DFT results

[optB88-vdW] TiSi2C2Sn (Imm2): mean density of states in a window of roughly ±0.2 eV centred on E_F = 0.495 states/eV per atom, electron spin polarization in an energy window around E_F = -4.05 %, max. atomic spin moment m_s = 0.681 μB
[LDA] Ga5 S2 Te3 (I4/mmm, no. 139), at 4 GPa: mean density of states in a window of roughly ±0.2 eV centred on E_F = 0.335 states/eV per atom
[PBE] Hf1 O4 Sn1 (Cmmm, no. 65) (remark: without LO-TO splitting): highest Γ-point phonon frequency = 738 1/cm
[AM05] Hf2 I1 P1 Si2 (P4mm, no. 99), +2% uniaxial strain along [001] (remark: doubtful): mean density of states in a window of roughly ±0.2 eV centred on E_F = 0.197 states/eV per atom
[LDA (VWN)] tetragonal TaRu: mean density of states in a window of roughly ±0.2 eV centred on E_F = 1.028 states/eV per atom, average electron speed at the Fermi level = 4.784 10⁵ m/s
[r2SCAN] Cd1 Hg1 S1 Te1 (Pmm2, no. 25) (remark: doubtful: the gap is so narrow that the bands may be crossed or inverted): calculated minimum direct band gap = 0.145 eV
[B3LYP] CsCl-type cesium bromide: calculated electronic band gap = 6.2 eV; vs experiment: band gap = 7.3 eV
[PBE] MoSTe, sheet, -2% biaxial strain in its plane: mean nearest-neighbor separation = 2.519 angstrom, vertical distance between the top and bottom atoms = 3.429 angstrom, shortest bond length from Mo to its first coordination sphere = 2.421 angstrom, maximum first-shell bond length around molybdenum = 2.714 angstrom
[r2SCAN] Si8 Ti2 W1 Zr1 (Amm2, no. 38): mean density of states in a window of roughly ±0.4 eV centred on E_F = 0.378 states/eV per atom
[rev-vdW-DF2] Al4 P3 Sb1 (R3m, no. 160), +1% uniaxial strain along [0001] (remark: doubtful: the gap is so narrow that the bands may be crossed or inverted): calculated minimum direct band gap = 0.595 eV
[LDA] chromium diselenide (CrSe2), ultrathin sheet, +1% uniaxial strain in its plane, at right angles to a shortest lattice vector: net spin moment = 0.7 Bohr magnetons per atom
[LDA] PbPd3S4 (Pmmm): mean density of states in a window of roughly ±0.2 eV centred on E_F = 0.369 states/eV per atom
[PET-OMAD-S (machine-learned potential)] NaGaO2 (P63/mmc): V/N = 12 Å³ per atom; vs experiment: NaGaO2 (Pna21): volume = 13.12 Å³/atom (diffraction)
[Tersoff (force field)] SiGe (P63mc): V/N = 21 Å³ per atom
[PBEsol] Ca1 O6 Pb1 Ti2 (Pmm2, no. 25) (remark: doubtful): electron effective mass = 0.81 m0
[PBE+D3(BJ)] 1T-SnSSe, -0.75% biaxial strain in the (0001) plane: calculated electronic band gap = 0.8 eV; vs experiment: SnSSe (alloy, P-3m1): band gap = 1.59 eV (nanostructure, diffuse reflectance)
[SevenNet-0 (machine-learned potential)] tetragonal zinc phosphide: V/N = 19 Å³ per atom; vs experiment: volume = 18.59 Å³/atom (diffraction)
[r2SCAN] Fe1 O3 Sb1 (R3m, no. 160): electron effective mass = 2.77 m0
[LDA] C15 Pt2Y: ρ_calc = 14.78 g/cc, mean nearest-neighbor separation = 2.823 angstrom, cell parameter a = 7.551 angstrom, mean Pt-site bond distance (CN = 6) = 2.670 angstrom; vs experiment: a = 7.576 Å (diffraction)
[PBEsol] ruthenium dioxide (RuO2) (I4_1/amd, no. 141): V/N = 12 Å³ per atom; vs experiment: RuO2 (P42/mnm): volume = 10.45 Å³/atom (diffraction)
[LDA] Al2 Pd1 Si2 (P-3m1, no. 164): cell parameter a = 3.650 angstrom, unit-cell edge length c = 7.199 angstrom, ρ_calc = 4.330 g/cc, mean nearest-neighbor separation = 2.457 angstrom
[LDA] ZrNi3 (Pm-3m): polycrystalline longitudinal sound velocity = 5.921 km/s, v_t (polycrystal) = 2.921 km/s, θ_D from elastic constants = 424.0 K
[MACE-MPA-0 (machine-learned potential)] As4 Cs1 Fe4 K1 (Cmmm, no. 65), -1.5% uniaxial strain along [100]: V/N = 21 Å³ per atom
[PBE+D3(BJ)] α-beryllium iodide (Ibam, no. 72): V/N = 33 Å³ per atom; vs experiment: volume = 34.29 Å³/atom (diffraction)
[PET-MAD-S 1.6 (machine-learned potential)] Hg6SSe5 (P3m1): K_0 = 48 GPa
[PBE+D3(BJ)] Pt3 S1 Se5 (P3m1, no. 156), +3% biaxial strain in the (0001) plane, other dimensions held: mean density of states in a window of roughly ±0.2 eV centred on E_F = 0.231 states/eV per atom, E_strain = 24.94 meV per atom, mean biaxial stress (tension positive) = 6.763 GPa
[PET-OMat-S+D3(BJ) (machine-learned potential)] orthorhombic strontium zirconate (Pnma, no. 62), -2% uniaxial strain along [010]: V/N = 14 Å³ per atom; vs experiment: unstrained SrZrO3 (Pnma): volume = 13.79 Å³/atom (diffraction)
[r2SCAN] Fe1 Li1 P1 (P4/nmm, no. 129), -3% uniaxial strain along [001] (remark: without LO-TO splitting): highest Γ-point phonon frequency = 429 1/cm
[PBEsol] In2AsF (P4/nmm): heat of formation = -0.8 eV per atom
[MACE-MPA-0 (machine-learned potential)] Al5P3Sb2 (R3m): VRH shear modulus G = 31.97 GPa, Young's modulus E in the Hill approximation = 84.03 GPa, elastic stiffness constant C11 = 121.3 GPa, elastic stiffness constant C12 = 51.51 GPa, elastic stiffness constant C13 = 49.49 GPa, elastic stiffness constant C33 = 135.4 GPa
[PBEsol] CuAu-ordered Ga2AsSb (P-4m2, no. 115): ρ_calc = 5.458 g/cc, mean nearest-neighbor separation = 2.523 angstrom, cell parameter a = 4.167 angstrom, unit-cell edge length c = 5.889 angstrom, mean Ga-site bond distance (CN = 4) = 2.553 angstrom
[LDA] Nb1 O8 Ta1 V2 (Pm, no. 6), no spin (remark: doubtful): energy relative to the ferromagnetically initialized configuration = 141.8 meV per V atom